First-principles data

LDA run on trigonal GaBSb2 in P3m1 finished: cell volume per atom = 22.4 Å3/atom
LDA run on monoclinic Ni4B3 in C2/c, -2% isotropic strain within the (001) plane finished: cell volume per atom = 7.9 Å3/atom [experiment: unstrained Ni4B3 (C2/c): volume 8.52 Å³/atom (diffraction)]